DFT results

When YAl2 (Fd-3m) is measured, the C11 is 171 GPa. We ran PBE on cubic Laves phase YAl₂ and found that its D(E) averaged from about 0.2 eV below to about 0.2 eV above EF is 0.591 states/eV per atom, its Voigt–Reuss–Hill shear modulus is 59.74 GPa, its Hill-averaged Young's modulus is 143.5 GPa, its elastic tensor component C11 is 172.6 GPa, its elastic tensor component C12 is 33.64 GPa and its elastic tensor component C44 is 54.02 GPa.

When ZrMoN₂ [P-6m2, No. 187] (7.5 GPa) is calculated with PBE, the volume is 10.8 Å^3/atom.

When Hf₃In₂Ga₃ [P-6m2, No. 187] is calculated with LDA, the formation energy is -0.26 eV atom⁻¹.

We ran PET-OMat-S+D3(BJ) (machine-learned potential) on ZrSSe [C2/m] (-0.75% uniaxial strain along [010]) and found that its volume is 23.1 Å^3/atom.

When LaGaGe [I4₁md, No. 109] is calculated with SevenNet-l3i5 (machine-learned potential), the formation energy is -0.76 eV atom⁻¹.

When Ba3Cr2SnO9 [P63mc] is calculated with PBE+U, the total magnetic moment per atom is 0.27 Bohr magnetons per atom.

In experiments on HfO2 (P21/c), the volume is 11.53 Å³/atom (diffraction). We ran PBEsol on HfO2 [Pbcn] and found that its volume is 12.0 Å^3/atom.

We ran PW91 on Sn9Si3O16 [C222] and found that its harmonic mean of the directional hole effective masses is 1.729 mₑ.

When SrPbHf₂O₆ [Pmm2, No. 25] (-3% (001) biaxial strain) is calculated with PBE (remark: doubtful), the ΔE vs. the undeformed cell is 21.60 meV atom⁻¹.

When CdZn₂S₃ [R3, No. 146] (-1% (0001) biaxial strain) is calculated with PET-MAD-S 1.6 (machine-learned potential), the volume is 21.1 Å^3/atom.

We ran PBEsol on BaCuGaP₂ [I-4m2, No. 119] (-1% uniaxial deformation along [100]) and found that its c is 13.05 Å, its ρ is 5.628 g/cm3, its average nearest-neighbor distance ⟨dNN⟩ is 2.590 Å, its minimum first-shell coordination distance d_min of Ga is 2.417 Å and its d_max from Ga to its first coordination shell is 2.429 Å.

When ZrO2 [P42/nmc] is calculated with PBE, the lowest Γ-point phonon frequency excluding acoustic modes (imaginary reported as negative) is 75.47 cm^-1.

We ran HSE06 on PbSnSSe [R3m, No. 160] (+2.25% [1-100]/[0001] shear strain) and found that its calculated Eg^dir is 0.439 eV.

We ran GFN1-xTB (tight binding) on InGa₃N₃As [P3m1, No. 156] and found that its compression modulus is 78 GPa.

When Sn2Si3C4Ge [R3m] (at 1.5 GPa) is calculated with rev-vdW-DF2, the calculated band gap Eg is 0.00 eV.

Measurements on SiO2 (phase not stated) find a band gap of 9.0 eV (300 K). When high quartz (SiO₂) is calculated with TPSS, the calculated band gap Eg is 6.21 eV.

When CrS₂ [P-3m1, No. 164] is calculated with rev-vdW-DF2, the c is 5.304 Å.

When PbSiBi₂ [P3m1, No. 156] is calculated with AM05+SOC, the calculated band gap Eg is 0.00 eV.

When BiSbSeTe₂ [R3m, No. 160] is calculated with HSE06@PBE (remark: doubtful: the gap is so narrow that the bands may be crossed or inverted), the calculated band gap Eg is 0.03 eV.

When HfSi₂GeO₈ [Cm, No. 8] is calculated with AM05, the CBM effective mass is 0.55 mₑ.

When NiAgCu₂In₂ [P-6m2, No. 187] is calculated with PBEsol, the D(E) averaged from about 0.2 eV below to about 0.2 eV above EF is 0.329 states/eV per atom.

When unstrained BaTiO3 (R3m) is measured, the highest zone-centre phonon is 522 cm⁻¹ (single crystal, Raman scattering). When rhombohedral BaTiO3 [R3m] (-1.5% uniaxial strain along [0001]) is calculated with PBE (remark: without LO-TO splitting), the highest optical phonon frequency at Γ is 523 cm^-1.

When Hf₂ZrNbN₄ [P2/m, No. 10] (+1.2% (001) biaxial strain) is calculated with SevenNet-0 (machine-learned potential), the ΔE vs. the undeformed cell is 2.717 meV atom⁻¹ and the average in-plane stress (σxx + σyy)/2 (tensile > 0) is 3.019 GPa.

We ran HSE06@PBE on GaAlN₂ [P3m1, No. 156] and found that its calculated band gap Eg is 4.12 eV.